Calculated properties

L12 Ag₃Mg
functional: revPBE
volume: 19 Å³/atom
lab value: volume = 17.34 Å³/atom (diffraction)

Ga4 In1 P4 Sb1 (space group R3m, rhombohedral), uniaxial strain ∥ [0001]: +1%
functional: PET-OMAD-S (machine-learned potential)
volume: 23 Å³/atom

ZrNbO4 (space group P-4m2)
functional: SevenNet-0 (machine-learned potential)
volume: 11 Å³/atom

SnSi3CGe3 (space group Cm), -0.75% uniaxial strain along [010]
functional: PET-MAD-S 1.6 (machine-learned potential)
volume: 19 Å³/atom

theta-TaN (space group P-6m2)
functional: DFT-LDA
volume: 10 Å³/atom
lab value: volume = 10.78 Å³/atom (diffraction)

Mg5 S4 Se1 (space group R3m, rhombohedral)
functional: vdW-DF-cx
volume: 24 Å³/atom

Al3 Ni3 Y1 Zr2 (space group Imm2, orthorhombic), +2.4% (001) biaxial strain
functional: MACE-MPA-0 (machine-learned potential)
volume: 17 Å³/atom

Zr3Te2S (space group R32)
functional: r²SCAN
volume: 22 Å³/atom

TiCoPtAl (space group Pmmm)
functional: r²SCAN
volume: 14 Å³/atom

As3 Ga2 In2 Sb1 (space group R3m, rhombohedral), uniaxial strain ∥ [0001]: +0.75%
functional: WC
volume: 28 Å³/atom

S1 Sb1 Te2 Y2 (space group P-3m1, trigonal)
functional: r²SCAN
volume: 28 Å³/atom

argutite (germania), +1.2% (001) biaxial strain
functional: PET-OMAD-S (machine-learned potential)
volume: 10 Å³/atom
lab value: unstrained GeO2 (P42/mnm): volume = 9.22 Å³/atom (diffraction)

PtAu (space group Pm-3m)
functional: EAM (force field)
volume: 17 Å³/atom

Co4 Ru1 Si10 (space group Immm, orthorhombic), +1.5% (001) biaxial strain
functional: GFN1-xTB (tight binding)
volume: 14 Å³/atom

PtNiSi2 (space group Pmc21), +2% biaxial strain in the (010) plane
functional: DFT-LDA
volume: 13 Å³/atom

Ga1 In1 N2 (space group P4/mmm, tetragonal)
functional: LAK
volume: 11 Å³/atom

Co1 Ni1 Si4 (space group C2/m, monoclinic), +1.5% (001) biaxial strain
functional: GGA-PBEsol
volume: 13 Å³/atom

Fe2 Ni1 Pt1 (space group Pmmm, orthorhombic), +0.8% (010) biaxial strain
functional: MACE-MPA-0 (machine-learned potential)
volume: 13 Å³/atom

zinc-blende GaP (space group F-43m), +1% uniaxial strain along [110]
functional: r²SCAN
volume: 20 Å³/atom
lab value: unstrained GaP (F-43m): volume = 20.24 Å³/atom (diffraction)

Ge1 Si1 (space group P-6m2, hexagonal), -1% (10-10) biaxial strain
functional: GFN1-xTB (tight binding)
volume: 23 Å³/atom

NbCuCo2 (space group P4/mmm)
functional: GGA-PBEsol
volume: 12 Å³/atom

Al1 Ga1 In1 Sb3 (space group Imm2, orthorhombic)
functional: vdW-DF-cx
volume: 32 Å³/atom

Mo1 S2 Se2 W1 (space group Pm, monoclinic)
functional: GFN1-xTB (tight binding)
volume: 18 Å³/atom

Cd1 O6 Sn2 Zn1 (space group R3, rhombohedral)
functional: MACE-MPA-0 (machine-learned potential)
volume: 13 Å³/atom

tantalum monocarbide (space group P6₃/mmc, hexagonal)
functional: GGA-PBE
volume: 13 Å³/atom
lab value: TaC (Fm-3m): volume = 11.04 Å³/atom (diffraction)

Ge1 Sb2 Se2 Te2 (space group Imm2, orthorhombic)
functional: r²SCAN
volume: 30 Å³/atom

Ge5 Si1 (space group P3m1, trigonal), -1% (0001) biaxial strain
functional: PET-MAD-S 1.6 (machine-learned potential)
volume: 22 Å³/atom

Ge1 O4 Sn1 (space group Pmn2₁, orthorhombic), +2% (010) biaxial strain
functional: vdW-DF-cx
volume: 11 Å³/atom

As1 In2 Sb1 (space group P3m1, trigonal), uniaxial strain ∥ [0001]: +1.5%
functional: PET-OMat-S (machine-learned potential)
volume: 33 Å³/atom

cobalt (space group I4/mmm, tetragonal)
functional: GGA-PBEsol
volume: 11 Å³/atom
lab value: Co (Fm-3m): volume = 11.13 Å³/atom (diffraction)

Mg3 O4 Zn1 (space group P-6m2, hexagonal)
functional: PBE+D4
volume: 11 Å³/atom

wurtzite gallium(III) nitride (space group P6₃mc, hexagonal), uniaxial strain ∥ [11-20]: -0.5%
functional: GGA-PBE
volume: 12 Å³/atom
lab value: unstrained GaN (P63mc): volume = 11.52 Å³/atom (diffraction)